First-principles data

DFT-LDA predicts that ScAl3C3 (scandium aluminum carbide) (space group P63/mmc, no. 194) has an average volume per atom of 11 Å^3/atom. Experimentally, it has a volume of 11.68 Å³/atom (diffraction). PET-OMat-S (machine-learned potential) gives the La-Li-Sc compound LaLi6Sc (space group R-3m, no. 166) (remark: without LO-TO splitting) an ω_max(Γ) of 324 cm^-1. PBE+U gives ordered CuGa0.5Al0.5O2 (space group P-3m1, no. 164) a computed bandgap of 1.7 eV. In experiments on CuGa0.5Al0.5O2 (alloy, R-3m), the band gap is 2.84 eV (optical absorption). DFT (r2SCAN) predicts that ZrSn3O6 (zirconium tin oxide) (space group P4/mmm, no. 123) (using the TiSn3O6 cell parameters) has a computed bandgap of 2.1 eV. r²SCAN+D4 gives GaN (gallium nitride) (space group P-6m2, no. 187) an average volume per atom of 10 Å^3/atom. Measurements on GaN (P63mc) find a volume of 11.52 Å³/atom (diffraction). PBE+U predicts that Cs2K2Fe3O6 (cesium potassium iron oxide) (space group C2/m, no. 12) has a maximum spin magnetic moment on a single atom of 3.690 μB. HSE06@PBE predicts that Li2O6SbTa (space group R3, no. 146) has a computed lowest direct bandgap of 5.392 eV. DFT-LDA predicts that GeHf3N8Sn4 (space group Pm, no. 6) has a hole effective mass (harmonic mean over directions) of 0.623 m_e. DFT (PBE) predicts that CdSSnTe (space group P4/mmm, no. 123) (at 4 GPa) has a computed bandgap of 0.0 eV. DFT (PBEsol) predicts that InBr (space group Cmcm) (on the lattice of InI) has a computed lowest direct bandgap of 1.400 eV. When unstrained InBr (Cmcm) is measured, the smallest direct gap is 2.33 eV (2 K, polarised reflection). MACE-MPA-0 (machine-learned potential) gives MgZnO2 (space group Cm) (-1% biaxial strain in the (010) plane) an energy relative to the unstrained structure of 1.317 meV atom⁻¹ and a mean in-plane stress σ∥ (positive = tensile) of -1.697 GPa. optB86b-vdW predicts that ordered Sn0.2Ge0.4Si0.4 (space group Cm, no. 8) (remark: doubtful: the gap is so narrow that the bands may be inverted) has a hole effective mass (harmonic mean over directions) of 0.088 m_e. DFT (PBEsol) predicts that ZrSiO4 (space group P2) has an average volume per atom of 17 Å^3/atom. In the lab, ZrSiO4 (I41/amd) shows a volume of 10.88 Å³/atom (diffraction). DFT (PBE) predicts that ordered Ga0.25Al0.75N (space group P3m1, no. 156) has a hole effective mass (harmonic mean over directions) of 0.713 m_e. DFT (PBEsol) gives zinc-blende HgSe (space group F-43m) (+1.5% biaxial strain in the (001) plane) a softest optical mode frequency at q = 0 (negative if unstable) of 119.1 cm^-1. DFT (r2SCAN) predicts that PbSnS2 (lead tin sulfide) (space group R-3m, no. 166) (remark: doubtful: it includes the strain energy of another functional's geometry) has a ΔEf of -0.5 eV atom⁻¹.